Within rSCAN, Al2B4SbAs5 in Cm is found to have a density of states N(E) averaged over approximately EF ± 0.4 eV of 0.119 states/eV per atom.
Nb5WC3N3 in P3m1 (biaxially strained by -0.75% in the (10-10) plane) was studied in PBEsol, where its volume equals 10.7 Å³ per atom.
In the lab, C (P63/mmc) shows a volume of 5.56 Å³/atom (diffraction). lonsdaleite (C) in P63/mmc was studied in AIREBO (force field), where its volume equals 5.6 Å³ per atom.
CoNb2O6 in P42/mnm was studied in HSE06, where its E_form equals -2.51 eV atom⁻¹.
Ti2FeIr2CuGa2 in P-4m2 (-0.5% biaxial strain in the (001) plane) was studied in PBEsol, where its calculated E_gap equals 0.00 eV.
Ga2B2As3Sb in P3m1 was studied in rSCAN, where its density of states N(E) averaged over approximately EF ± 0.2 eV equals 0.156 states/eV per atom.
Within HSE06, K2Cu2STe in Amm2 is found to have a calculated Eg (direct) of 2.533 eV and a hole effective mass (harmonic mean over directions) of 0.987 mₑ.
TiAl2 in Cmmm (1.5 GPa) was studied in LDA, where its calculated E_gap equals 0.00 eV.
Within MACE-MPA-0 (machine-learned potential), ZrHfSnSe6 in P3m1 (remark: doubtful: it includes the strain energy of another functional's geometry) is found to have an E_form of -1.00 eV atom⁻¹.
Rb2HCl in P4/mmm was studied in LDA, where its softest optical mode frequency at q = 0 (negative if unstable) equals 31.16 cm-1.
Hf3Fe in Pnma was studied in r2SCAN (remark: doubtful), where its smallest separation between any iron atom and another atom equals 2.453 Å.
Within HSE06, Ge3Hg3Se5Te in C2/m is found to have a density of states N(E) averaged over approximately EF ± 0.4 eV of 0.177 states/eV per atom.